First-principles data

Ag2ZnSnS4 (I-42m) was studied in optB88-vdW, where its calculated largest eigenvalue gap in the neighborhood of the Fermi level equals 0.287 eV and its calculated energy of the lowest unoccupied state relative to the highest occupied state equals 0.287 eV.
Al(i)^{0} in Al2Se3 (P3m1) (periodic cell with 45 atoms) was studied in HSE06+D3(BJ), where its calculated largest eigenvalue gap in the neighborhood of the Fermi level equals 1.175 eV and its calculated energy of the lowest unoccupied state relative to the highest occupied state equals 0.000 eV. As measured, undoped Al2Se3 (defect wurtzite, P63mc) has a band gap of 3.1 eV (300 K).
Within r2SCAN0, Zn(N)^{0} in AcZn2VN4 (I-42m) (periodic cell with 32 atoms) (remark: doubtful) is found to have a calculated largest eigenvalue gap in the neighborhood of the Fermi level of 1.401 eV.
Within HSE, chalcopyrite CuInS2 (I-42d) is found to have a calculated largest eigenvalue gap in the neighborhood of the Fermi level of 1.211 eV and a calculated energy of the lowest unoccupied state relative to the highest occupied state of 1.211 eV. As measured, CuInS2 (I-42d) has a band gap of 1.5 eV (chalcopyrite).
A neutral Mg vacancy (site 2 of 2) in Mg2HgZnTe4 (P3m1) (32-atom cell) was studied in r²SCAN, where its calculated largest eigenvalue gap in the neighborhood of the Fermi level equals 1.092 eV and its calculated energy of the lowest unoccupied state relative to the highest occupied state equals 0.000 eV.
Within HSE06+D3(BJ), S(Se) in 1T-HfSe2 (P-3m1) (1 of 18 replaced) is found to have a calculated largest eigenvalue gap in the neighborhood of the Fermi level of 1.203 eV and a calculated energy of the lowest unoccupied state relative to the highest occupied state of 1.203 eV. When undoped HfSe2 (CdI2-type layered hexagonal, P-3m1) is measured, the band gap is 1.22 eV (single crystal, 300 K, optical absorption).
Mg(Al) (site 2 of 3) in InAl6N7 (Imm2) (16.7% Mg doping) was studied in HSE, where its calculated largest eigenvalue gap in the neighborhood of the Fermi level equals 2.593 eV and its calculated energy of the lowest unoccupied state relative to the highest occupied state equals 0.000 eV.
Within HISS, 3R-LaCuO2 is found to have a calculated largest eigenvalue gap in the neighborhood of the Fermi level of 4.376 eV and a calculated energy of the lowest unoccupied state relative to the highest occupied state of 4.376 eV.
Li2MgSi (F-43m) was studied in TASK, where its calculated largest eigenvalue gap in the neighborhood of the Fermi level equals 0.916 eV and its calculated energy of the lowest unoccupied state relative to the highest occupied state equals 0.916 eV.
Within HISS, S(Se) (3-fold site) in gamma-Sr2GeSe4 (1 of 16 replaced) is found to have a calculated largest eigenvalue gap in the neighborhood of the Fermi level of 3.159 eV and a calculated energy of the lowest unoccupied state relative to the highest occupied state of 3.159 eV. Experiment gives undoped Sr2GeSe4 (Ama2) a band gap of 2.0 eV (optical).
SrCuW2O8 (P-1) was studied in revM11 (remark: doubtful), where its calculated largest eigenvalue gap in the neighborhood of the Fermi level equals 9.065 eV.
In(Fe) in rhombohedral BiFeO3 (1 of 8 replaced) was studied in HSEsol, where its calculated largest eigenvalue gap in the neighborhood of the Fermi level equals 3.411 eV, its calculated energy of the lowest unoccupied state relative to the highest occupied state equals 3.411 eV, its net magnetic moment of the simulation cell (spin only) equals 5 μ_B and its highest spin magnetic moment among all atomic sites equals 4.052 μ_B.